Calculated properties

Q: What does MACE-MPA-0 (machine-learned potential) give for Re3Si (No. 225)?
A: The volume is 14.2 Å³/atom.

Q: What does optB88-vdW give for TaRuFeTl (No. 216)?
A: The density of states within about 0.2 eV of the Fermi level is 0.327 states/eV per atom, the mean Fermi velocity is 2.109 10⁵ m/s, the shear modulus (Hill average) is 77.96 GPa, the Young's modulus (Hill average) is 207.7 GPa, the elastic constant C11 is 293.8 GPa and the elastic constant C12 is 162.4 GPa.

Task: estimate the SevenNet-0 (machine-learned potential) result for SrAuSn2 (No. 63) (uniaxial strain ε = +1% along [100]).
Answer: volume 28.7 Å³/atom

Task: estimate the LAK result for Hf3C2 (No. 127) (remark: doubtful).
Answer: density of states within about 0.2 eV of the Fermi level 0.568 states/eV per atom

Task: estimate the AM05 result for Co2Ni3 (No. 12).
Answer: net magnetic moment 1.03 μB/atom

Task: estimate the r2SCAN+rVV10 result for Ba2UZnO6 (No. 225) ((001)-plane biaxial strain: +3%).
Answer: volume 15.1 Å³/atom

In experiments on C18H4Cl4N4S4 (P-1), the volume is 13.47 Å³/atom (93 K, diffraction).
Q: What does PET-OMat-S+D3(BJ) (machine-learned potential) give for C18H4Cl4N4S4 (No. 2) (remark: doubtful: it relaxed to a cell whose proportions differ from the given one's by over 8%)?
A: The volume is 13.4 Å³/atom.

Q: What does MVS give for Pd3Co2In2 (No. 12) ((100)-plane biaxial strain: +3%)?
A: The net magnetic moment is 0.56 μB/atom.

Task: estimate the WC result for Al3B4N6As (No. 160).
Answer: density of states within about 0.4 eV of the Fermi level 0.057 states/eV per atom

Q: What does DFT-PBEsol give for LaAlB2O6 (No. 148)?
A: The hole mass (harmonic mean over directions) is 2.555 m_e.

Task: estimate the hybrid DFT (HSE06) result for NbMnAl (P63/mmc) (on the lattice of NbMnGa).
Answer: density of states within about 0.2 eV of the Fermi level 0.434 states/eV per atom, spin polarisation near the Fermi level 8.49 % and largest spin moment on one atom 3.678 μB

Q: What does hybrid DFT (HSE06) give for PbMgZnSe3 (No. 156)?
A: The density is 5.114 g/cm³, the mean distance to the nearest neighbour is 2.602 Å, the lattice constant a is 4.186 Å, the lattice constant c is 11.42 Å and the mean distance from the Mg site to its 4 nearest neighbours is 2.560 Å.

Task: estimate the DFT (r2SCAN) result for Ag3NbS3Se (No. 160).
Answer: elastic constant C13 19.21 GPa, elastic constant C33 31.81 GPa, elastic constant C44 16.77 GPa, Poisson's ratio (Hill average) 0.297, longitudinal speed of sound in a polycrystal 3.002 km/s and transverse speed of sound in a polycrystal 1.614 km/s

Task: estimate the MACE-MPA-0 (machine-learned potential) result for Ni7GeAs2 (No. 139).
Answer: formation energy -0.25 eV/atom

Q: What does DFT (r2SCAN) give for Nb6Pd3Au (Amm2)?
A: The bulk modulus is 189 GPa.

Task: estimate the EAM (force field) result for Co2CuAl4 (No. 139).
Answer: bulk modulus 92 GPa